Simulation summary

(100)-oriented Ti2Ni surface (#139), 13.4 Å film; DFT (LDA); calculated band gap: 0.0 eV
Y3ZnN (Cmcm), (100) surface, 5.3 Å film; DFT (r2SCAN); work function: 2.6 eV
Y5Sc4In4 (#2), point defect Zr_Sc, 1 in 8; PET-OMAD-S (machine-learned potential); substitution energy: 0.3 eV
(100)-oriented K2CuVS4 surface (#70), 6.7 Å film; DFT (PBEsol) (remark: doubtful); surface energy: 1.0 J/m2
CdSnO3 (cadmium metastannate) (#62); r²SCANh; calculated band gap: 2.4 eV; vs observed: band gap 3.0 eV (powder)
Na2NiFeF7 (Imma), In substituting for Ni, 1 in 4; DFT (r2SCAN) (remark: not the ground state); lattice constant a: 7.323 Å; lattice constant b: 10.35 Å; lattice constant c: 7.437 Å; mean distance from the doped site to its 6 nearest neighbours: 2.054 Å; change in volume per atom: 2.815 %
(100)-oriented ZrTiN surface (#59), 9.5 Å film; HISS; work function: 2.8 eV
AuCoF6, isolated sheet; r²SCAN+rVV10; largest spin moment on one atom: 2.996 μB
Ca2NbN3 (C2/c); TPSS; hole mass (harmonic mean over directions): 0.562 m_e
(001)-oriented LaPd4Ge2 surface (#136), 7.9 Å film; PET-OMat-S (machine-learned potential); surface energy: 1.2 J/m2
TaMo4 (I4/mmm), W substituting for Mo (8-fold site), 1 in 20; hybrid DFT (HSE06) (remark: doubtful: it includes the strain energy of another functional's geometry); substitution energy: 0.0 eV
V3Al (P4/mmm); hybrid DFT (HSE06); density of states within about 0.2 eV of the Fermi level: 0.521 states/eV per atom; mean Fermi velocity: 3.678 10⁵ m/s